Calculated properties

compound & symmetry & case & experimental value & theory & remark & result \\
\hline
KBr & R$\bar{3}$m, #166 & point defect S$_{Br}$, 1-in-16 doping, with -2.4% equibiaxial strain parallel to (111) & - & PBE & - & substitution energy E$_{sub}$ 3.13 eV \\
B2 ScRh(110) & Pm$\bar{3}$m, #221 & 11.3 Å thick film & bulk ScRh (CsCl type, Pm-3m): band gap 0 eV (a metal, no gap) & HSE06 & - & calculated bandgap 0.00 eV \\
ordered HfSTe$_{0.25}$Se$_{0.75}$ & P1, #1 & - & - & r2SCAN+D3(BJ) & doubtful & average electron effective mass 0.63 mₑ \\
Ga$_3$As$_2$Sb(11$\bar{2}$0) & P3m1, #156 & 6.3 Å thick film & - & PBE & - & CBM depth below vacuum 4.58 eV \\
ordered Sc$_{0.75}$In$_{0.25}$N & Pmmm, #47 & point defect v$_{N}^{×}$ (site 1 of 3), pure-element reservoirs, 32-atom supercell & - & AM05 & doubtful: it includes the strain energy of another functional's geometry & E$_{form}$ 4.27 eV \\
AlAs(110) & - & 22.3 Å thick film & - & RPBE & doubtful: it includes the strain energy of another functional's geometry & surface energy 0.65 J/m² \\
antifluorite Na$_2$O & - & point defect v$_{Na}^{×}$, calculated in a cell of 48 atoms & - & r2SCAN+rVV10 & - & net spin magnetic moment per cell 1 μB; highest spin moment of any atom 0.151 μB \\
hcp Co & P63/mmc & (0001) surface, 6.0 Å film & work function 5.1 eV (hcp, (0001) face, 300 K, photoemission) & LDA & - & work function φ 5.05 eV \\
HfTa$_2$C$_3$(001) & I4/mmm, #139 & 20.2 Å thick film & - & PBEsol & - & work function φ 3.69 eV \\
Co$_2$NiSi$_6$ & P$\bar{3}$m1, #164 & - & - & PBE & - & E$_{form}$ -0.45 eV per atom \\
alpha-SnS & Pnma & - & volume 24.31 Å³/atom (diffraction) & PET-OMat-S (machine-learned potential) & - & V/N 25.7 Å³/atom \\
MgSiO3 & C2/m & (100) surface, 10.3 Å film & - & PBEsol & - & surface energy 1.13 J/m² \\
ordered Hf$_{0.5}$Ti$_{0.5}$N & P4/mmm, #123 & - & - & LDA & - & θ$_D$ from elastic constants 652.8 K \\
CuPt-ordered GaP$_{0.5}$As$_{0.5}$ & - & point defect P$_{Ga}^{×}$ (next to 1 As and 3 P), calculated in a cell of 28 atoms & undoped GaP0.5As0.5 (alloy, F-43m): band gap 2.0 eV (300 K) & PBE0@PBE & - & calculated max. energy gap near E$_F$ 1.357 eV; calculated energy separation between the highest filled and lowest empty states 1.357 eV \\
Ag$_3$As(0001) & P6$_3$/mmc, #194 & 9.6 Å thick film & - & PBE & - & surface energy 0.58 J/m² \\
ordered Hg$_{0.5}$Zn$_{0.5}$S(10$\bar{1}$0) & P6$_3$mc, #186 & 6.8 Å thick film & - & PBEsol & - & valence band maximum below the vacuum level 5.54 eV \\